DFT results

* ordered Mo0.5W0.5N in P-3m1, -2.4% uniaxial deformation along [0001]: PET-OMAD-S (machine-learned potential) strain energy 9.357 meV atom⁻¹, uniaxial stress (+ tensile, − compressive) -12.86 GPa
* S1 Se1 Si1 in P3m1, same cell size and shape as GeSSe: DFT (LDA) orientationally averaged effective hole mass (harmonic average) 0.463 m_e, G_Hill 27.55 GPa, aggregate Young's modulus Y (VRH) 65.02 GPa, single-crystal elastic constant C11 132.7 GPa, single-crystal elastic constant C12 26.50 GPa
* Cl1 N1 Pt2 in P-4m2: optB88-vdW average volume per atom 15.9 A^3/atom
* Bi2 Ca2 Zn1 in Ibam: PET-MAD-S 1.6 (machine-learned potential) E_form -0.79 eV per atom
* Hg1 Mn1 Te2 in P-3m1: PET-OMat-S (machine-learned potential) bulk modulus 10 GPa
* Bi2InN3 in P-3m1: PET-OMat-S (machine-learned potential) (remark: without LO-TO splitting) ω_max(Γ) 423 1/cm
* zinc-blende gallium monoarsenide in F-43m: GW (G₀W₀@PBE) computed lowest direct bandgap 0.966 eV [measured: band gap = 1.4 eV (zincblende)]
* Mg2SiGeN4 in Pc, +1.5% biaxial strain in the (010) plane: HSE06@PBE computed bandgap energy 4.67 eV
* K1 La1 O6 Sn2 in P4/mmm, +3% uniaxial deformation along [001]: DFT-PBEsol average strain perpendicular to the loading direction -0.728 %
* Ge1 P1 Te2 Ti1, two-dimensional crystal: PBEsol+SOC near-Fermi-level density of states (DOS, window half-width ≈ 0.2 eV) 0.470 states/eV per atom
* O2 Pb1 Sn1 in R3m, ε_biax = +3% in the (0001) plane, all other strains zero: DFT-PBE average distance from each atom to its closest neighbor 2.251 Å, minimum first-shell distance around Pb 2.473 Å, maximum first-shell bond length around lead 2.473 Å
* Cr1 N2 Nb1 in R-3m: DFT-PBEsol calculated density 7.611 g/cm^3, average distance from each atom to its closest neighbor 2.085 Å
* Ba2 Mn1 O6 Ti1 in Fm-3m: DFT-PBEsol (remark: not the ground state) E_form -2.80 eV per atom
* ordered Ge0.25Si0.75 in P-4m2, under biaxial strain of -3% in the (100) plane: DFT-PBEsol (remark: without LO-TO splitting) ω_max(Γ) 511 1/cm [measured: Ge0.25Si0.75 (diamond-type random alloy, Fd-3m): highest zone-centre phonon = 502 cm⁻¹ (film, 300 K, Raman scattering)]
* CuPt-ordered Ga2PAs in R3m, +2.25% biaxial strain in the (0001) plane: PET-MAD-S 1.6 (machine-learned potential) average volume per atom 22.3 A^3/atom
* ordered Si0.5Ge0.5 in P63/mmc: DFT-PBEsol average volume per atom 17.6 A^3/atom
* O6 Pb1 Sr1 Ti2 in Amm2: DFT-PBEsol average volume per atom 12.1 A^3/atom
* Al2 O8 Sn1 W1 in Cm, strained +3.38% in shear between [100] and [010]: DFT-PBE strain energy 2.451 meV atom⁻¹, tangential stress 1.914 GPa
* goethite (HFeO2) in Pnma, ε_biax = +3% in the (010) plane, all other strains zero: DFT-PBE effective mass of electrons 2.34 m_e
* Al1 In1 O3 in R3m: DFT (LDA) (remark: doubtful) orientationally averaged effective hole mass (harmonic average) 1.498 m_e
* Sb2RuAlO6 in C2/m, at 12 GPa: RPBE (remark: doubtful) maximum site-projected spin moment 0.340 Bohr magnetons
* Ge3 Se3 Sn1 Te1 in Pm: optB86b-vdW (remark: doubtful: it includes the strain energy of another functional's geometry) E_form -0.26 eV per atom
* β-copper monobromide in P63mc: GFN1-xTB (tight binding) average volume per atom 24.5 A^3/atom [measured: volume = 23.77 Å³/atom (diffraction)]
* Ge1 N4 Si2 in P21/m, -2% uniaxial deformation along [010]: DFT-PBEsol maximum first-shell bond length around germanium 1.850 Å, average strain perpendicular to the loading direction 0.392 %
* Ti2SiGe in C2/m, -1% biaxial strain in the (001) plane: DFT (r2SCAN) average volume per atom 15.1 A^3/atom
* ordered CeTe0.5S0.5 in P4/mmm, ε_biax = +1% in the (100) plane, all other strains zero: DFT-PBEsol (remark: doubtful) near-Fermi-level density of states (DOS, window half-width ≈ 0.2 eV) 3.385 states/eV per atom, spin polarization near the Fermi level 66.27 %
* L12-ordered Cu3Ag, under biaxial strain of +1% in the (001) plane: AM05 lowest zone-center optical phonon frequency (negative if imaginary) 123.8 1/cm
* iron monoaluminide in Pm-3m, under biaxial strain of +1.2% in the (001) plane: MEAM (force field) strain energy 1.203 meV atom⁻¹, mean biaxial stress (tension positive) 1.318 GPa
* Bi1 In1 Ni2 in Pmm2, P = 4 GPa: DFT-PBEsol near-Fermi-level density of states (DOS, window half-width ≈ 0.2 eV) 0.414 states/eV per atom, mean Fermi velocity ⟨v_F⟩ 5.361 10⁵ m/s
* Cu2 Ga1 In1 O4 in P-3m1: DFT-PBE effective mass of electrons 0.46 m_e
* ordered Mg0.5Cd0.5Se in I-42d: HSE06@PBE computed bandgap energy 2.44 eV
* hexagonal Ni2In in P63/mmc, P = 2 GPa: PET-MAD-S 1.6 (machine-learned potential) average volume per atom 13.4 A^3/atom [measured: Ni2In (P63/mmc) at ambient pressure: volume = 13.56 Å³/atom (diffraction)]